Crystal & Symmetry & System & Method & Remark & Result & expt. \\
\hline
FrGaP & Immm, No. 71 & (100) face, 5.8 Å thick film & DFT-PBEsol & - & specific surface energy 0.6 J/m^2 & - \\
AlInGa4SeS5 & Cm, No. 8 & - & HSE06+D3 & - & ρ_calc 3.892 g/cm³; nearest-neighbor distance averaged over all atoms 2.341 Å; cell length a 19.01 Å; b-axis lattice constant 3.662 Å; c lattice constant 9.128 Å; conventional-cell β 117.6 ° & - \\
Ge2Bi2Se5 & P-3m1, No. 164 & - & rSCAN & - & calculated band gap 0.6 eV & - \\
Mg2VI6 & P-31m, No. 162 & nanosheet, 1L & HSE06+D3 & - & maximum site-projected spin moment 2.674 μB & - \\
Rh5Zn4Si & P4/mmm, No. 123 & (101) face, 5.8 Å thick film & DFT-HSE06 & - & WF 4.2 eV & - \\
RaBiO2I & Cmcm, No. 63 & selenium dopant on an iodine site (SeI), 1 out of 8 & DFT-HSE06 & - & calculated widest gap in the density of states around EF 2.167 eV; calculated energy gap between occupied and unoccupied states 1.476 eV; total spin moment ms of the cell 1 μB & - \\
Ni2PtF8 & - & (001) slab, roughly 8 angstroms thick, using the ordered phase's crystallographic axes & AM05 & not the ground state & electron affinity (EA) 6.4 eV & - \\
InGaZnO4 & R3m, No. 160 & tantalum dopant on a zinc site (TaZn), 1 out of 4 & DFT-HSE06 & - & calculated widest gap in the density of states around EF 2.321 eV; calculated energy gap between occupied and unoccupied states 0.000 eV & undoped InGaZnO4 (R-3m): band gap 3.27 eV (powder, optical gap) \\
orthorhombic CaVO3 & - & - & vdW-DF & - & DOS within ~0.4 eV of EF 0.407 states/eV per atom & - \\
ordered TaW0.5Mo0.5S4 & P-6m2, No. 187 & - & PBEsol+DMFT & - & maximum PM-phase persistent d-shell moment 0.050 μB; max. instantaneous d moment 1.740 μB & - \\
Y3Sc2InN6 & Cmmm, No. 65 & (010) face, 14.2 Å thick film & r²SCAN+D3(BJ)-ATM & - & electron affinity (EA) 2.8 eV & - \\
ordered PbS0.25Se0.25Te0.5 & P2/m, No. 10 & neutral lead vacancy (VPb) (next to 1 S, 2 Se and 3 Te), 32 atoms/cell & DFT-r2SCAN & - & average outward relaxation of the first-neighbor shell around the defect 0.060 Å; largest displacement of a host atom 0.178 Å & - \\
K2NaMnCl6 & I4/m & neutral Cl interstitial, 30-atom cell & PBEsol+DMFT & - & maximum PM-phase persistent d-shell moment 4.057 μB; max. instantaneous d moment 4.146 μB & - \\
Na2PtTe2 & Cmc21, No. 36 & neutral tellurium vacancy (VTe) (7-fold site), 30-atom host supercell, chemical potentials taken from the elemental phases & OFR2 & doubtful: it includes the strain energy of another functional's geometry & energy of formation 2.6 eV & - \\
NiCd3 & Pm-3m, No. 221 & (111) face, 4.7 Å thick film & BLYP & - & WF 3.5 eV & - \\
AgCdHgAlTe4 & I-4 & - & DFT-HSE06 & - & E_f -0.5 eV per atom & - \\